First-principles data

Calculations on epsilon-FeSi (P2₁3) with r2SCAN50 yield a calculated max. energy gap near E_F of 5.001 eV and a calculated HOMO-LUMO gap of 5.001 eV. When it is measured, the band gap is 0.06 eV (B20 cubic chiral, single crystal, electrical resistivity). Calculations on Bi replacing Mg in MgC₂ (P4₂/mnm) (1 in 16) with BLYP yield a calculated max. energy gap near E_F of 2.087 eV and a calculated HOMO-LUMO gap of 0.000 eV. With LDA, we obtain for Hg replacing Cd (site 5 of 5) in Zn₂Cd₅S₇ (P1) (1 in 10) a calculated max. energy gap near E_F of 1.059 eV and a calculated HOMO-LUMO gap of 1.059 eV. With PBEsol+U, we obtain for In replacing Ta in Ta₂O₅ (Cmmm) (1 in 12) a calculated max. energy gap near E_F of 2.275 eV and a calculated HOMO-LUMO gap of 0.000 eV. As measured, undoped Ta2O5 (phase not stated) has a band gap of 3.85 eV (crystalline).